Computed values

crystal	space group	experiment	method	atomic volume [A^3/atom]
Cs3Cu2I5	Pnma	volume = 42.57 Å³/atom (diffraction)	r2SCANh	43.6
cubic mercury telluride	F-43m	volume = 33.50 Å³/atom (diffraction)	MS2	34.3
Ga4GePb4S12	P-421c	volume = 23.43 Å³/atom (293 K, diffraction)	LAK	25.5
B12H10O24Zn	P21/c	volume = 8.94 Å³/atom (296 K, diffraction)	HSE06	9.1
diyttrium carbide electride	-	volume = 22.71 Å³/atom (diffraction)	MACE-MPA-0 (a learned potential that was trained on PBE), at its own relaxed structure and not DFT's	23.3
Nb2O15Pb2Se4	C2/c	volume = 15.45 Å³/atom (293 K, diffraction)	optB86b-vdW	15.6
α-yttrium trialuminide	-	-	PET-OMat (a learned potential that was trained on PBE), at its own relaxed structure and not DFT's	19.7
B2 ScPt	Pm-3m	volume = 17.45 Å³/atom (diffraction)	HSE06	17.6
AgAlTe2	I-42d	volume = 29.31 Å³/atom (diffraction)	rev-vdW-DF2	30.8
Li2O6TeW	P21/c	volume = 12.21 Å³/atom (293 K, diffraction)	PBEsol	12.0
half-Heusler PtSnTi	F-43m	volume = 19.48 Å³/atom (diffraction)	HSE06+D3	18.8
A15 IrNb3	-	volume = 16.92 Å³/atom (diffraction)	revTPSS	16.8
D019 Mg0.75Cd0.25	-	-	OFR2	20.8
B2 LaMg	Pm-3m	volume = 31.17 Å³/atom (diffraction)	LAK	33.0
hexavanadium tridecaoxide (V6O13)	C2/m	volume = 11.49 Å³/atom (diffraction)	MS2	11.4
OsSe2	Pa-3	volume = 17.52 Å³/atom (diffraction)	r2SCAN+D3	17.6
KO6Te2Y	Pnma	volume = 17.39 Å³/atom (298 K, diffraction)	HSEsol	17.1
Cu2O2Sr	I41/amd	-	r2SCAN0	14.5
Li2EuGeS4	I-42m	-	vdW-DF-cx	19.9
NaIn(TeO3)2	Pbca	volume = 14.96 Å³/atom (298 K, diffraction)	PBEsol	14.8
half-Heusler HfCoSb	F-43m	-	HSE06+D3	17.3
SrB6	Pm-3m	-	r2SCAN	10.5
manganese distannide (MnSn2)	I4/mcm	volume = 20.13 Å³/atom (diffraction)	vdW-DF3-opt2	19.4
TiCoSn	F-43m	volume = 18.08 Å³/atom (diffraction)	vdW-DF2	18.8